NaScTe₂ (R3̄m, #166) by DFT-HSE06 → calculated smallest valence-to-conduction band separation at the same k-point 2.15 eV, calculated band gap in the presence of spin-orbit coupling 1.08 eV, calculated lowest direct energy gap with spin–orbit effects 1.80 eV [expt.: band gap = 1.2 eV (powder, optical absorption)]